Computed values

At the r²SCAN+rVV10 level, Sn substituting for Bi (SnBi) in a sheet of Bi<sub>2</sub>NiF<sub>8</sub> (on 1 of 6 sublattice sites) (remark: not the ground state) shows a net spin moment of the cell of 7 μB and a largest spin moment on one atom of 1.752 μB. According to DFT-HSE06, neutral H in an interstitial position (H<sub>i</sub>) in MoSnTe<sub>4</sub> (space group #187) (24-atom supercell, referenced to the pure elements) (remark: doubtful: it includes the strain energy of another functional's geometry) has a formation energy of 0.72 eV. At the r²SCAN+SOC level, F substituting for S (FS) (4-fold site) in Chevrel-phase Mo<sub>3</sub>S<sub>4</sub> (on 1 of 16 sublattice sites) shows a calculated widest gap near the Fermi level of 0.521 eV and a calculated gap between filled and empty levels of 0.000 eV. Measurements on undoped Mo3S4 (Mo6PbS8 type, R-3) find a band gap of 0 eV (a metal, no gap). At the PBEsol+D3(BJ) level, a (11-20)-oriented surface of Al<sub>2</sub>SrAs<sub>2</sub> (space group #194) (film thickness 4.0 Å) shows an ionization energy of 3.27 eV. At the DFT-PBEsol level, a neutral Ga vacancy defect (VGa) (next to 3 As and 1 P) in Ga<sub>5</sub>InP<sub>3</sub>As<sub>3</sub> (space group #25) (24-atom supercell, referenced to the pure elements) (remark: doubtful) shows a formation energy of 3.36 eV. At the DFT-r2SCAN level, a neutral Y-on-Fe antisite (YFe) in Ni<sub>2</sub>Fe<sub>3</sub>Y (space group #191) (36-atom supercell) shows a density of states within about 0.4 eV of the Fermi level of 0.780 states/eV per atom, a spin polarisation near the Fermi level of -54.22 %, a net spin moment of the cell of 47.81 μB and a largest spin moment on one atom of 2.871 μB. According to DFT-HSE06, TaHf<sub>3</sub>SiGe (space group #39) has a calculated band gap of 0.00 eV. According to WC, BeCuSeTe (space group Cc) has a density of states within about 0.4 eV of the Fermi level of 0.554 states/eV per atom. According to MACE-MPA-0 (machine-learned potential), Zr substituting for Sc (ZrSc) (site 2 of 5) in Al<sub>3</sub>FeSc<sub>12</sub> (space group #123) (on 1 of 24 sublattice sites) has a substitution energy of -0.06 eV. At the PET-MAD-S 1.6+D3(BJ) (machine-learned potential) level, a neutral Sb-on-As antisite (SbAs) (site 1 of 4) in Al<sub>3</sub>In<sub>4</sub>As<sub>4</sub>Sb<sub>3</sub> (space group #44) (28-atom supercell, referenced to the pure elements) shows a formation energy of 0.54 eV. At the WC level, PtCoF<sub>6</sub> (space group #148) shows a largest spin moment on one atom of 2.655 μB. At the r²SCAN+D3(BJ) level, P substituting for O (PO) (1-fold site) in TiBi<sub>2</sub>O<sub>5</sub> (space group #36) (on 1 of 20 sublattice sites) shows a net spin moment of the cell of 1 μB and a largest spin moment on one atom of 0.472 μB. At the HSEsol level, YSc5C2 (space group C2/m) shows a volume of 19.9 Å³/atom. According to PET-OMAD-S (machine-learned potential), VZrN<sub>2</sub> (space group #156) has an elastic constant C44 of 176.4 GPa and a Poisson's ratio (Hill average) of 0.293. At the DFT-HSE06 level, Se substituting for B (SeB) in chalcopyrite CuBS<sub>2</sub> (on 1 of 10 sublattice sites) shows a calculated widest gap near the Fermi level of 0.912 eV, a calculated gap between filled and empty levels of 0.681 eV, a net spin moment of the cell of 1 μB and a largest spin moment on one atom of 0.228 μB. Experiment gives CuBS2 (I-42d) an optical gap of 3.61 eV (at an unstated temperature, by diffuse reflectance, on a powder). At the DFT-PBEsol level, the (100) surface of MnPt7Ge2 (space group I4/mmm) (7.9 Å film) shows a net magnetic moment of 0.40 μB/atom. At the DFT (LDA) level, a (010)-oriented surface of Pd<sub>3</sub>Rb<sub>2</sub>S<sub>4</sub> (space group #70) (film thickness 10.7 Å) shows a work function of 4.30 eV. At the DFT-HSE06 level, ordered Hf<sub>1.5</sub>Zr<sub>0.5</sub>V<sub>2</sub>C<sub>3</sub>N (space group #6) shows a volume of 10.4 Å³/atom. At the DFT-HSE06 level, a (100)-oriented surface of Sn<sub>2</sub>IrRhCa (space group #129) (film thickness 8.8 Å) shows a calculated band gap of 0.00 eV. According to DFT-HSE06, a (11-20)-oriented surface of GaAgSc (space group #194) (film thickness 4.4 Å) has a density of states within about 0.2 eV of the Fermi level of 0.495 states/eV per atom. At the DFT-PBEsol level, a film, in (110) orientation, of In<sub>4</sub>Eu (roughly 9 Å in thickness, outermost In sites occupied by Mg) shows a mean distance to the nearest neighbour of 2.971 Å, a height between the outermost atoms of 7.480 Å and a distance from a replaced site to the nearest atom of the rest of the film of 2.893 Å. At the DFT-r2SCAN level, Sb substituting for Sn (SbSn) (7-fold site) in Sn<sub>7</sub>Co<sub>3</sub> (space group #229) (on 1 of 28 sublattice sites) shows a lattice constant a of 9.176 Å, a mean distance from the doped site to its 7 nearest neighbours of 2.832 Å and a change in volume per atom of 0.305 %. At the DFT-HSE06 level, Li<sub>3</sub>PSe<sub>4</sub> (lithium tetraselenophosphate) (space group #121) shows a median energy of the optical transitions of 7.526 eV. At the DFT-r2SCAN level, a (100)-oriented surface of ZnSrSb<sub>2</sub> (space group #139) (film thickness 10.9 Å) shows a surface energy of 0.65 J/m2. At the DFT-HSE06 level, F substituting for O (FO) in Cu<sub>2</sub>LuLaO<sub>2</sub>Se<sub>2</sub> (space group #99) (on 1 of 8 sublattice sites) shows a calculated widest gap near the Fermi level of 2.026 eV and a calculated gap between filled and empty levels of 0.000 eV. According to BLYP, a (010)-oriented surface of VMoO<sub>5</sub> (vanadyl molybdate) (space group #8) (film thickness 5.6 Å) has a density of states within about 0.2 eV of the Fermi level of 0.220 states/eV per atom. At the rev-vdW-DF2 level, Rh2AgZn3 (space group Cmmm) shows a density of states within about 0.2 eV of the Fermi level of 0.165 states/eV per atom. At the DFT-r2SCAN level, Cd substituting for Mg (CdMg) (12-fold site) in CuScMg<sub>2</sub> (space group #12) (on 1 of 16 sublattice sites) shows a substitution energy of -0.40 eV. According to SevenNet-0 (machine-learned potential), ordered NiGa<sub>0.8</sub>Al<sub>0.2</sub> (space group #123) (remark: doubtful: it relaxed to a cell whose proportions differ from the given one's by over 8%) has a formation energy of -0.44 eV/atom. According to DFT-PBEsol, Ir substituting for W (IrW) (8-fold site) in W<sub>2</sub>As<sub>3</sub> (space group #12) (on 1 of 12 sublattice sites) has a density of states within about 0.4 eV of the Fermi level of 0.403 states/eV per atom. According to DFT-r2SCAN, MgSr<sub>5</sub> (space group #155) has a density of states within about 0.4 eV of the Fermi level of 1.239 states/eV per atom. According to SevenNet-0 (machine-learned potential), a (0001)-oriented surface of Fe (iron) (space group #166) (film thickness 19.3 Å) has a surface energy of 1.28 J/m2. Experiment gives Fe (δ, Im-3m) a mean surface energy of 2.08 J/m² (at the melting point).